Within PBEsol, MgO (F-43m) is found to have a GH of 45.66 GPa, a Hill Young's modulus EH of 121.5 GPa, a c11 of 145.5 GPa, a c12 of 106.5 GPa and a c44 of 79.73 GPa. Experimentally, MgO (Fm-3m) has a shear modulus of 131 GPa. Experimentally, MgO (cubic, Fm-3m) has a Young's modulus of 320 GPa.
Within PBEsol, Si on the Hf site (Si_Hf) in HfO2 (P42/nmc) (under +3% of biaxial strain in the (001) plane, 12.5% Si) is found to have a length of lattice vector a of 3.659 Å, a c-axis lattice parameter of 4.918 Å, an average nearest-neighbor distance at the 4-coordinate dopant site of 1.709 Å and a relative change in volume per atom of -3.158 %.
Within PBE, the (001) surface of Sc2AlN3 (Immm) (9.2 Å film) is found to have a mean nearest-neighbor separation of 2.059 Å, an extent of the slab's atomic coordinates along the surface normal of 7.450 Å and a shortest interatomic distance of 1.964 Å.
Within PBEsol, the (100) surface of Hf4AgCu (C2/m) (17.0 Å film) is found to have a surface energy per unit area of 2.85 J m⁻².
TlScS2 (P63/mmc) (under +1% of biaxial strain in the (0001) plane) was studied in PBEsol, where its theoretical largest energy gap near the Fermi level equals 0.751 eV and its theoretical energy gap between occupied and unoccupied states equals 0.751 eV. Experimentally, unstrained TlScS2 (P63/mmc) has a band gap of 1.51 eV (optical).
B on the C site (B_C) (site 7 of 8) in SnSi7C8 (R3m) (12.5% B) was studied in PBEsol, where its length of lattice vector a equals 3.146 Å, its c-axis lattice parameter equals 63.08 Å, its average nearest-neighbor distance at the 4-coordinate dopant site equals 2.003 Å and its relative change in volume per atom equals 2.354 %.
LiFeN (P63mc) was studied in PET-OMat-S (machine-learned potential), where its volume per atom equals 10.7 Å^3/atom.
A (11-20)-oriented surface of Be3CdS2Te2 (R3m) (5.9 Å film) was studied in PBE, where its mean nearest-neighbor separation equals 2.233 Å, its extent of the slab's atomic coordinates along the surface normal equals 4.452 Å and its shortest interatomic distance equals 2.010 Å.